Computed values

CaScHf2N4(0001) [R-3m] by DFT (r2SCAN) => vacuum work function 3.35 eV
TmRh2Ge2 [I4/mmm] by DFT (r2SCAN) => heat of formation -0.93 eV/atom
NiIrSi2(001) [Pmn21], treated as non-magnetic by r²SCAN+rVV10 => surface energy σ 2.40 J/m²
orthorhombic gadolinium orthoferrite by hybrid DFT (HSE06) => calculated energy gap 3.63 eV [measured: band gap 2.21 eV (powder, UV-vis absorption)]
potassium peroxide [P-62m] by a learned potential, on slabs that it relaxed and DFT didn't => Wulff-averaged surface energy from slabs optimized by a machine learning interatomic potential without DFT relaxation 0.47 J/m², surface area share of the dominant form in the equilibrium morphology (slabs relaxed by ML potential, not DFT) 51 %, equilibrium crystal shape (ECS) flatness (slabs relaxed by ML potential, not DFT) 1, equilibrium crystal shape (ECS) elongation from MLFF-relaxed slabs without DFT relaxation 1.05, sphericity of the equilibrium crystal shape from slabs relaxed with a machine-learning potential rather than DFT 0.94
Cs2Na [P-3m1] by r²SCAN+rVV10 => theoretical density 1.77 g/cc, cohesive energy 0.83 eV/atom, DOS at the Fermi level 0.643 per eV per atom
Zr3In(110) [Pm-3m] by DFT (r2SCAN) => vacuum work function 3.92 eV
Ca3CeAgV3O13 [P-1] by r²SCAN+U => heat of formation -2.83 eV/atom
fcc strontium by r²SCAN+rVV10 => magnetic moment 0.19 μ_B/atom
LiBiTeO6 [P42nm] by r²SCAN+rVV10 => volume per atom 11.6 Å3/atom
Sr3MgCdAs2Se2 [P2/m], neutral vacancy on the Se sublattice, Se-rich by r²SCAN+rVV10 => E_form 5.20 eV
Lu3Hf2N5 [I4/mmm] by DFT (r2SCAN) => B0 225 GPa
YPtSb [F-43m] by DFT (r2SCAN) => volume per atom 23.8 Å3/atom [measured: volume 23.05 Å³/atom (diffraction)]
Hg2Mo3I7Br [P-1] by r²SCAN+rVV10 => surface energy weighted by Wulff facet area fractions 0.14 J/m², percentage area of the main crystallographic form in the equilibrium habit 32 %, flatness of the crystal's equilibrium form 1.23, crystal elongation from the Wulff construction 1.33, sphericity Ψ of the equilibrium particle shape 0.88, formation energy E_f of 5 nm NPs -0.360 eV/atom
FeW7Se15S [Cm] by r²SCAN+rVV10 => volume per atom 20.5 Å3/atom
Ni2CoSi [P4/mmm] by DFT (r2SCAN) => volume per atom 10.4 Å3/atom